Calculated properties

orthorhombic TiTaCo2Al8 in Imm2 / PET-OMat-S (machine-learned potential) / atomic volume 14.6 Å^3/atom
TiW in Cmmm / r2SCAN / atomic volume 16.0 Å^3/atom
MnAl2Te4 in Fmm2, -2.4% biaxial strain in the (001) plane / MACE-MPA-0 (machine-learned potential) / atomic volume 31.6 Å^3/atom
corderoite (Hg3S2Cl2) in I213, under 1 GPa / r2SCAN / atomic volume 25.6 Å^3/atom; vs expt.: Hg3S2Cl2 (I213) at ambient pressure: volume 25.52 Å³/atom (diffraction)
tetragonal LiCdH2 in P4/mmm / PBEsol / atomic volume 11.5 Å^3/atom
orthorhombic ScPb2TaO6 in Pmm2, -0.5% (001) biaxial strain / PBEsol / atomic volume 13.5 Å^3/atom
rhombohedral Ge2SiN4 in R3m, +3% (11-20) biaxial strain / PET-OMAD-S (machine-learned potential) / atomic volume 9.8 Å^3/atom
monoclinic Ga2Al2AsSb3 in Pm / PBEsol / atomic volume 27.4 Å^3/atom
orthorhombic Na5LiS6 in Amm2, under 2 GPa / PBE / atomic volume 20.6 Å^3/atom
ScZr3Si4 in Imm2 / MACE-MPA-0 (machine-learned potential) / atomic volume 17.6 Å^3/atom
monoclinic HfWTi2Si4 in Pm, [010] axis strained uniaxially by -1% / PET-OMAD-S (machine-learned potential) / atomic volume 14.8 Å^3/atom
orthorhombic Ba10InAl10Bi in Pmm2 / SevenNet-l3i5 (machine-learned potential) / atomic volume 33.1 Å^3/atom
rhombohedral LiFeC2O6 in R32, [0001] axis strained uniaxially by +1.5% / PBE / atomic volume 10.2 Å^3/atom
monoclinic ordered Ge0.25Si0.75O2 in C2 / SevenNet-l3i5+D3(BJ) (machine-learned potential) / atomic volume 14.1 Å^3/atom
defect chalcopyrite cadmium indium telluride / CHGNet 0.3.0 (machine-learned potential) / atomic volume 39.1 Å^3/atom; vs expt.: volume 34.10 Å³/atom (diffraction)
rhombohedral CrPC in R-3m / rev-vdW-DF2 / atomic volume 10.9 Å^3/atom